crystal; symmetry; system; measured; theory; result
HgZn2O3; Fdd2; (031) surface; -; r²SCAN; surface energy σ 0.85 J/m^2
monoclinic Cs2ZrSnTe4; P2/c; -; -; DD-r²SCANH with spin-orbit coupling; calculated E_g 1.29 eV
Rb2W2O7; C2/c; -; -; r²SCAN; heat of formation -2.32 eV atom⁻¹
rhombohedral AlIrCl6; R3; -; -; r²SCAN+rVV10; total magnetic moment per atom 0.00 Bohr magnetons per atom
orthorhombic Ba2NiPtO6; Pmn21; -; -; r²SCAN+U; V/N 14.4 Å³/atom
type-I clathrate Ge15P8Te4; -; -; -; r²SCAN+rVV10; "theoretical density 5.55 g cm⁻³; energy above the convex hull of competing phases 35 meV per atom; E_coh per atom 3.68 eV atom⁻¹"
hexagonal vanadium arsenide; P63/mmc; -; VAs (Pnma): density 6.28 g/cm³; r²SCAN+rVV10; "theoretical density 6.47 g cm⁻³; energy above the convex hull of competing phases -81 meV per atom; E_coh per atom 4.67 eV atom⁻¹; density of states at the Fermi energy 0.30 per eV per atom"
orthorhombic W3B; Cmcm; -; -; r²SCAN; "theoretical density 17.59 g cm⁻³; energy above the convex hull of competing phases 77 meV per atom; E_coh per atom 7.65 eV atom⁻¹; density of states at the Fermi energy 0.49 per eV per atom"
Mo3NiPt2; Pmma; -; -; r²SCAN; heat of formation -0.21 eV atom⁻¹
monoclinic Ti10Ge5N18; Cm; -; -; r²SCAN; "shear modulus μ 119 GPa; Young's modulus 298 GPa"
monoclinic PbHf3O8; P2; -; -; r²SCAN; "theoretical density 9.57 g cm⁻³; energy above the convex hull of competing phases 35 meV per atom; E_coh per atom 6.78 eV atom⁻¹"
LaRuSi; P4/nmm; -; volume 20.92 Å³/atom (diffraction); r²SCAN; V/N 21.6 Å³/atom
tetragonal Cd3ZnTe4; I-42m; (102) face; -; the study of adsorption in HSE06 (starting from r²SCAN+rVV10's structures); "E_ad of O using HSE06 2.10 eV; E_ad of S using HSE06 0.80 eV; HSE06 adsorption energy difference ΔE_O* − ΔE_S* 1.30 eV"
rhombohedral Sr26SiO27; R3m; -; -; r²SCAN; bulk elastic modulus 86 GPa
orthorhombic VFeB6; Pmn21; -; -; r²SCAN; bulk elastic modulus 281 GPa
monoclinic PbNb8O21; P2/c; -; -; r²SCAN; total magnetic moment per atom 0.00 Bohr magnetons per atom